{"compound": "Sc2InN3", "space_group": "Immm", "system": "(010) surface, thickness t = 9.2 Å", "method": "r²SCAN", "EA [eV]": 2.58}
{"compound": "InGaPSb", "space_group": "P3m1", "system": "(11-20) surface, thickness t = 8.4 Å", "method": "PBEsol", "average nearest-neighbor distance ⟨dNN⟩ [angstrom]": 2.454, "slab thickness d between the centres of the outermost atoms [angstrom]": 7.104, "shortest interatomic distance [angstrom]": 2.298}
{"compound": "TiVSi4", "space_group": "Amm2", "system": "(010) surface, thickness t = 6.9 Å", "method": "LDA", "N(E) within ~0.2 eV of EF [states/eV per atom]": 0.520}
{"compound": "BiSbTe3", "space_group": "P21/m", "system": "sheet, 1 layer", "method": "PBE+D3(BJ)", "mh* (harmonic average over directions) [m_0]": 0.728}
{"compound": "BaS2", "space_group": "C2/c", "system": "(010) surface, 4.8 Å film", "experimental value": "BaS2 (C2/c): band gap 2.72 eV (nanostructure, diffuse reflectance)", "method": "HSE06@PBE", "calculated VBM–CBM gap [eV]": 2.95}
{"compound": "In2Ga2P3As", "space_group": "Cm", "method": "r²SCAN", "average bond length from Ga to its 4 closest atoms [angstrom]": 2.399}
{"compound": "HfZrC2", "space_group": "R-3m", "system": "(11-20) surface, thickness t = 8.2 Å", "method": "PBE", "remark": "doubtful: it includes the strain energy of another functional's geometry", "surface energy γ [J/m2]": 3.46}
{"compound": "In3AlO6", "space_group": "R3", "system": "neutral Va_In defect (site 1 of 3), 40-atom cell, μi = μi(pure element)", "method": "PET-OMat-S (machine-learned potential)", "formation energy [eV]": 7.79}
{"compound": "zinc-blende AlN", "experimental value": "band gap 5.4 eV (zincblende, 0 K)", "method": "HSE06@PBE", "calculated VBM–CBM gap [eV]": 4.63}
{"compound": "bct Sn", "space_group": "I4/mmm", "system": "(110) surface, thickness t = 5.0 Å", "experimental value": "Sn (I41/amd): mean surface energy 0.68 J/m² (at the melting point)", "method": "PET-MAD-S 1.6 (machine-learned potential)", "surface energy γ [J/m2]": 0.23}
{"compound": "MoWN2", "space_group": "P-6m2", "system": "(11-20) surface, 5.7 Å film", "method": "PBEsol", "surface energy γ [J/m2]": 2.15}
{"compound": "WSSe", "system": "neutral Va_Se defect (site 3 of 3) in a sheet, supercell size: 27 atoms", "method": "PBE", "remark": "doubtful", "EA [eV]": 4.35}